Simulation summary

Zn₃Y₂O₆ in R3m
functional: r2SCAN meta-GGA
cell volume per atom: 13.7 Å³ per atom

ε-Ti₂N, ε_biax = -1.2% in the (100) plane
functional: SG4
cell volume per atom: 11.9 Å³ per atom
observed: unstrained Ti2N (P42/mnm): volume = 12.37 Å³/atom (diffraction)

FeCo₄Pt in P6/mmm
functional: DFT (PBEsol)
cell volume per atom: 11.5 Å³ per atom

NbIrCo in P6₃/mmc
functional: BEEF-vdW
cell volume per atom: 14.2 Å³ per atom

double perovskite Ca₂LaNbO₆, +0.5% [001] uniaxial strain
functional: DFT (PBEsol)
cell volume per atom: 13.8 Å³ per atom

In₅Ga₂N₇ in R3m
functional: SG4
cell volume per atom: 14.3 Å³ per atom

Ag₂S₃ in R-3m, at 2.5 gigapascals
functional: HSE06+D3(BJ)
cell volume per atom: 16.4 Å³ per atom

LaCo₂P in Cmmm, in the ferromagnetic phase
functional: DFT (PBEsol)
cell volume per atom: 15.5 Å³ per atom

YScZr₆Cu₄ in Pmm2
functional: MACE-MPA-0 (machine-learned potential)
cell volume per atom: 20.2 Å³ per atom

MnS₂ in P-3m1, ε_biax = +2.4% in the (0001) plane
functional: rev-vdW-DF2
cell volume per atom: 17.4 Å³ per atom
observed: unstrained MnS2 (Pa-3): volume = 18.76 Å³/atom (diffraction)

SrCa₃O₄ in Pm-3m
functional: r2SCAN meta-GGA
cell volume per atom: 14.8 Å³ per atom

TiCu4Al3 in P4/mmm
functional: DFT (PBEsol)
cell volume per atom: 13.2 Å³ per atom

RbKNaP in P6₃mc
functional: r2SCAN meta-GGA
cell volume per atom: 32.2 Å³ per atom

Mg₂MoO₅ in Cmcm, at 15 gigapascals
functional: DFT (PBEsol)
cell volume per atom: 10.7 Å³ per atom

HfSiSe in P4/nmm, ε_biax = +2% in the (100) plane
functional: DFT (PBEsol)
cell volume per atom: 18.0 Å³ per atom
observed: unstrained HfSiSe (P4/nmm): volume = 18.27 Å³/atom (diffraction)

Pb₅SnZnSe₇ in R3m, +1% [0001] uniaxial strain
functional: DFT (PBEsol)
cell volume per atom: 26.6 Å³ per atom